Simulation summary

- WSSe (P-6m2), +2% biaxial strain in the (0001) plane: GFN1-xTB (tight binding) hole effective mass m<sub>h</sub>* harmonically averaged over directions 0.659 m_0, elastic strain energy 9.809 meV per atom, average of the two in-plane principal stresses (tension taken as positive) 4.177 GPa
- anatase-type ZrO2 (I41/amd): DFT-PBEsol atomic volume 14 Å^3/atom [measured: ZrO2 (P21/c): volume = 11.73 Å³/atom (298 K, diffraction)]
- In3GaN4 (P3m1): SevenNet-l3i5 (machine-learned potential) atomic volume 15 Å^3/atom
- Mo<sub>4</sub>Nb (R-3m): PET-OMAD-S (machine-learned potential) (remark: without LO-TO splitting) highest optical phonon frequency at Γ 228 cm^-1
- pyrite-type PtBi2 (Pa-3): DFT-PBEsol (remark: without LO-TO splitting) highest optical phonon frequency at Γ 145 cm^-1
- Zn<sub>6</sub>SeTe<sub>5</sub> (P3m1): Stillinger-Weber (force field) polycrystalline shear modulus in the Voigt-Reuss-Hill approximation 23.35 GPa, Hill Young's modulus E<sub>H</sub> 61.88 GPa, elastic tensor component C<sub>11</sub> 91.88 GPa, elastic tensor component C<sub>12</sub> 44.40 GPa, elastic tensor component C<sub>13</sub> 40.58 GPa, elastic tensor component C<sub>33</sub> 94.97 GPa
- Al<sub>2</sub>BiLaO<sub>6</sub> (I-42m): DFT-PBE electron band mass 0.31 m_0
- TlGeTe, sheet: DFT-PBE work function 5.3 eV
- hexagonal La<sub>2</sub>O<sub>3</sub>: MACE-MPA-0 (machine-learned potential) B<sub>0</sub> 106 GPa [measured: bulk modulus = 113 GPa (A-type hexagonal)]
- PtZrAs<sub>2</sub>Br<sub>2</sub> (Pm): rVV10 atomic volume 24 Å^3/atom
- Zn<sub>2</sub>Hg<sub>2</sub>S<sub>3</sub>Se (P3m1): Stillinger-Weber (force field) lowest Γ-point phonon frequency excluding acoustic modes (imaginary reported as negative) 23.48 cm^-1
- NbScPb<sub>2</sub>O<sub>6</sub> (Amm2): SevenNet-l3i5+D3(BJ) (machine-learned potential) B<sub>0</sub> 105 GPa
- In<sub>4</sub>C<sub>2</sub>Sn (R3m), +4.5% biaxial strain in the (0001) plane: vdW-DF-C09 DOS near E<sub>F</sub> (about ±0.2 eV) 0.356 states/eV per atom
- TiW<sub>2</sub>ZrSi<sub>4</sub> (Pmm2): DFT-PBE ΔH<sub>f</sub> -0.2 eV per atom
- CoNaCs<sub>2</sub>F<sub>6</sub> (R-3m): r2SCAN+rVV10 largest on-site spin moment 3.116 μ_B
- Ge<sub>3</sub>Si<sub>3</sub>N<sub>8</sub> (Pm), +0.5% uniaxial strain along [100]: DFT-PBE lattice parameter a 7.912 Å, unit-cell parameter b 3.015 Å, unit cell dimension c 7.898 Å, density 4.218 g/cm³, nearest-neighbor distance averaged over all atoms 1.781 Å, shortest Si nearest-neighbour distance 1.743 Å